Simulation summary

Within PET-OMat-S (machine-learned potential), MnCoPt2 (Pmmm) (-2.4% uniaxial strain along [100]) is found to have a mean atomic volume of 12.9 A^3/atom. trigonal Bi3Te2Se (P-3m1) was studied in PBE+D3(BJ), where its formation energy equals -0.22 eV per atom. monoclinic MgZn3S4 (Pm) (Pm order with 33% unlike pairs) was studied in SevenNet-l3i5+D3(BJ) (machine-learned potential), where its energy per atom referenced to the Pmn21 atomic arrangement equals 1.377 meV/atom. Within Tersoff (force field), zinc-blende GaAs (F-43m) is found to have a bulk modulus B0 of 74 GPa. As measured, it has a bulk modulus of 74.8 GPa. K2NiF4-type distrontium titanate (-2% biaxial strain in the (110) plane) was studied in PBE, where its lowest ω_opt(Γ) (< 0 if imaginary) equals 90.08 cm^-1, its orientationally averaged electronic relative permittivity εr,∞ equals 4.999 and its isotropically averaged refractive index n(λ → ∞) equals 2.236. Experiment gives unstrained Sr2TiO4 (I4/mmm) an electronic permittivity of 4.5 (powder, infrared reflectivity fit). Within PBE, a 2D sheet of BiSb3Se2Te4 (+1.6% uniaxial strain in its plane, at right angles to a shortest lattice vector) is found to have an ionization energy of 4.98 eV. Within r2SCAN, D023 ZrAl3 (I4/mmm) (at 2 GPa) is found to have a mean atomic volume of 16.9 A^3/atom. Measurements on ZrAl3 (I4/mmm) at ambient pressure find a volume of 17.26 Å³/atom (diffraction). Within GFN1-xTB (tight binding), a 2D sheet of NbW2S6 (+2.4% uniaxial strain along a shortest lattice vector) is found to have an average DOS within approximately ±0.2 eV of the Fermi level of 0.601 states/eV per atom, a strain energy Es of 4.166 meV/atom and a uniaxial stress as force per unit width (positive for tension) of 1.910 N/m. orthorhombic HfWO5 (Pmc21) was studied in PBEsol, where its harmonic mean of the directional hole effective masses equals 2.658 m_0. Within PBEsol, L12 Fe3Ni (on the lattice of Fe3Pt) is found to have an average DOS within approximately ±0.2 eV of the Fermi level of 1.313 states/eV per atom, an average band velocity magnitude at EF of 2.774 10⁵ m/s, a spin polarization near the Fermi level of -23.72 % and a largest single-site spin moment (m_max) of 2.341 μ_B. Within HSEsol, a sheet of SnS2 is found to have an ionization energy of 7.44 eV. trigonal AgNiAl3 (P3m1) was studied in SevenNet-0 (machine-learned potential), where its mean atomic volume equals 15.8 A^3/atom.